Simulation summary

DFT-HSE06 gives Sr2RuO5 (space group Pnma) a theoretical least direct gap of 1.54 eV. DFT-HSE06 predicts that carbon dioxide (space group P42/mnm) has a theoretical least direct gap of 8.96 eV. DFT-HSE06 predicts that Cs4LiInSn3 (space group P-1) has a theoretical least direct gap of 1.08 eV and a theoretical band gap with spin-orbit coupling of 1.07 eV. DFT-HSE06 gives Si2Te3 (space group P6122) a theoretical least direct gap of 2.27 eV and a theoretical band gap with spin-orbit coupling of 2.12 eV. In experiments on Si2Te3 (hexagonal, P-31c), the band gap is 1.89 eV. r²SCAN0 gives silicon dioxide (space group I-43m) a theoretical least direct gap of 8.79 eV, a density of 1.77 g/cm³ and an energy above competing phases of 12 meV/atom. As measured, SiO2 (P42/mnm) has an optical gap of 8.75 eV (single crystal, 290 K, optical absorption threshold). As measured, SiO2 (phase not stated) has a density of 2.6 g/cm³ (298 K). r²SCAN+rVV10 predicts that NbSeF2 (space group P4/mmm) has a theoretical least direct gap of 0.54 eV. DFT-HSE06 predicts that GaV2O4 (space group I-4m2) has a theoretical least direct gap of 1.08 eV, a density of 5.37 g/cm³ and an energy above competing phases of -12 meV/atom. DFT-HSE06 gives GaAlN2 (space group P3m1) a theoretical least direct gap of 4.21 eV and a theoretical band gap with spin-orbit coupling of 4.20 eV.